DFT results

beta-Ge3N4 in P63/m by HSE06@PBE -> calculated direct gap Eg,dir 3.631 eV
InS2Tl-II by HSE06@PBE -> calculated band gap 0.99 eV [observed: InS2Tl (layered, C2/c): band gap 2.28 eV (fundamental absorption edge)]
As3BIn2 in Imm2 by PET-OMAD-S (machine-learned potential) -> formation enthalpy 0.02 eV per atom
GePbSiSn in Pmm2 by PW91 -> D(E) averaged from about 0.4 eV below to about 0.4 eV above EF 0.084 states/eV per atom
HfThSi2O8 in I-4m2, (100) surface, 3.4 Å film by HSE06 -> calculated direct gap Eg,dir 5.308 eV
ordered In0.5Ga0.5As(11-20) in P3m1, film 4.1 angstroms in thickness by r2SCAN -> specific surface energy 0.44 J/m2
AlVC2 in P63mc by revPBE -> effective mass of electrons 0.61 m_e
Ga4S2SeTe, atomically thin sheet by HSE06 (remark: doubtful) -> ionization potential 5.89 eV
BiLi3(0001) in P6_3/mmc, film 17.0 angstroms in thickness by PET-MAD-S 1.6 (machine-learned potential) -> specific surface energy 0.39 J/m2
LaSbTe(101) in P4/nmm, film 7.9 angstroms in thickness by PBEsol -> ionization potential 4.96 eV
MgCd4ZnTe6 in Cm, In substituting for Cd (site 4 of 4), 1 in 12 by MACE-MPA-0 (machine-learned potential) -> substitutional energy 0.66 eV
C2SiZr in P3m1, B dopant on a C site (B(C)) (site 2 of 6), 1/24 substitution by LDA (remark: doubtful: it includes the strain energy of another functional's geometry) -> substitutional energy 1.23 eV
Al5SbP3As in P1 by PBE -> volume per atom 23.0 Å³/atom
GaInO4Zn in R3m by PBE -> formation enthalpy -1.62 eV per atom
cubic spinel CdIn2O4, neutral vacancy on the Cd sublattice (V(Cd)), pure-element reservoirs, 28-atom supercell by PBE -> defect formation energy 5.50 eV
Co2MgS4 in Fd-3m by SCAN -> formation enthalpy -0.86 eV per atom
Al2As3Ga2P in P3m1, neutral native P interstitial (P(i)), cell size N_atoms = 32 by PBE -> displacement d_max of the most displaced host atom 1.237 angstrom
α-Sr2VO4 in I4/mmm, (001) surface, 12.6 Å film by r²SCAN+rVV10 -> D(E) averaged from about 0.2 eV below to about 0.2 eV above EF 0.335 states/eV per atom, spin polarisation in the vicinity of the Fermi level 97.97 %, largest on-site spin moment 0.985 μ_B
GeO8Si2Sn in Immm by PBE -> formation enthalpy -2.02 eV per atom
ordered Sc0.5Ga0.5N(010) in Pmmn, film 6.7 angstroms in thickness by LDA -> EA 3.08 eV
SSe3SnTi in Pm, atomically thin sheet, 2-layer-thick film by LDA -> D(E) averaged from about 0.2 eV below to about 0.2 eV above EF 0.219 states/eV per atom
AsGa3Sb2 in I-4m2, neutral antisite Sb on the Ga sublattice (Sb(Ga)) (next to 4 Sb), cell size N_atoms = 30 by r2SCAN -> average nearest-neighbor outward relaxation at the defect site 0.264 angstrom, displacement d_max of the most displaced host atom 0.265 angstrom
YNiC2 in Amm2, (010) surface, 6.7 Å film by PBEsol -> calculated band gap 0.00 eV
Ba-I by PBE -> D(E) averaged from about 0.4 eV below to about 0.4 eV above EF 1.493 states/eV per atom, VRH shear modulus G 5.71 GPa, polycrystalline Young's modulus (Hill) 14.09 GPa, elastic modulus C11 11.85 GPa, elastic modulus C12 7.27 GPa, elastic modulus C44 10.35 GPa [observed: shear modulus 4.86 GPa, Young's modulus 12.8 GPa (A2, 298 K), C11 12.6 GPa (single crystal), C12 8 GPa (single crystal), C44 9.5 GPa (single crystal)]